- Sc6Sn2O (scandium tin oxide) in P-3m1: r2SCAN volume per atom 20 Å³ per atom
- NaRaAgAs2 (sodium radium silver arsenide) in F222: HSE06 volume per atom 26 Å³ per atom
- PtCu4Ga intermetallic in P-3m1: r2SCAN volume per atom 13 Å³ per atom
- MnFe5PtCo intermetallic in Amm2: PET-OMat-S (machine-learned potential) volume per atom 12 Å³ per atom
- CoITe in P2_1/m: r2SCAN+rVV10 volume per atom 26 Å³ per atom
- AuSn intermetallic in Pnma: r2SCAN volume per atom 22 Å³ per atom [experiment: AuSn (P63/mmc): volume = 22.35 Å³/atom (diffraction)]
- cotunnite-type calcium hydride in Pnma: SevenNet-l3i5+D3(BJ) (machine-learned potential) volume per atom 11 Å³ per atom [experiment: volume = 12.23 Å³/atom (293 K, diffraction)]
- ordered Hg0.25Zn0.75Te in Cm: PBEsol volume per atom 29 Å³ per atom
- YSc5S6 (yttrium scandium sulfide) in C2/m: r2SCAN+SOC volume per atom 18 Å³ per atom
- VCo2Ga3 intermetallic in P4/mmm: PET-OMat-S (machine-learned potential) volume per atom 13 Å³ per atom
- Pb2PdCl6 (lead palladium chloride) in P2_1/c: CHGNet 0.3.0 (machine-learned potential) volume per atom 28 Å³ per atom
- AgCu9 in Pmmm: MACE-MPA-0 (machine-learned potential) volume per atom 13 Å³ per atom
- ordered Mg0.25Hg0.75Se0.125S0.125Te0.75 in Pm: MACE-MPA-0 (machine-learned potential) volume per atom 34 Å³ per atom
- Hf2Zr2Nb3N7 (hafnium zirconium niobium nitride) in C2/m: PET-OMat-S (machine-learned potential) volume per atom 12 Å³ per atom
- Fr9Bi2Sb (francium bismuth antimonide) in Immm: HSE06 volume per atom 55 Å³ per atom
- K2MnI5Cl in I4mm: HSE06 volume per atom 39 Å³ per atom
- CoAg2Ni6Cu6 in Fmm2: r2SCAN volume per atom 12 Å³ per atom
- La3RhIn3Sn2 intermetallic in P-62m: r2SCAN volume per atom 27 Å³ per atom
- AuHgS (gold mercury sulfide) in C2/m: r2SCAN volume per atom 25 Å³ per atom
- ordered Mg0.4Cd0.4Hg0.2S0.2Se0.8 in Pm: PBEsol volume per atom 27 Å³ per atom
- Al2O3 (aluminum oxide) in P6_3/mmc: r2SCAN+D3(BJ) volume per atom 9 Å³ per atom [experiment: Al2O3 (R-3c): volume = 8.49 Å³/atom (298 K, diffraction)]
- SrWF6 (strontium tungsten fluoride) in C2: vdW-DF2 volume per atom 18 Å³ per atom
- La4HfTi2O12 (lanthanum hafnium titanium oxide) in R-3: MACE-MPA-0 (machine-learned potential) volume per atom 13 Å³ per atom
- ordered Sn0.25Si0.75AsS in P1: vdW-DF2 volume per atom 28 Å³ per atom